{"compound": "CaMg2Sb2", "space_group": "#164", "system": "-1% biaxial strain in the (0001) plane", "method": "PBEsol", "remark": "without LO-TO splitting", "maximum zone-center phonon frequency (no LO-TO splitting) [1/cm]": 247}
{"compound": "NaLi3Br4", "space_group": "#221", "method": "r2SCANh", "remark": "doubtful: it includes the strain energy of another functional's geometry", "mixing energy relative to NaBr and LiBr in the Fm-3m structure [meV/atom]": 20.98}
{"compound": "cubic lanthanum dihydride", "system": "-1.5% biaxial strain in the (001) plane", "method": "PBEsol", "phonon-limited basal-plane resistivity at 300 K [μΩ cm]": 15.46, "phonon-induced electrical resistivity in the c direction at 300 K [μΩ cm]": 17.22, "electron-phonon mass enhancement parameter λ": 0.198, "electron mean free path at 300 K [nm]": 10.60, "expt.": "unstrained LaH2 (Fm-3m): resistivity 30 μΩ cm (295 K)"}
{"compound": "hexagonal rhenium diboride", "system": "+1% uniaxial strain along [0001], other dimensions held", "method": "PBEsol", "ρ_0λ along c [10⁻¹⁶ Ω m²]": 6.171, "energy relative to the unstrained structure [meV/atom]": 2.943, "applied uniaxial stress (σ > 0 for tension) [GPa]": 10.35}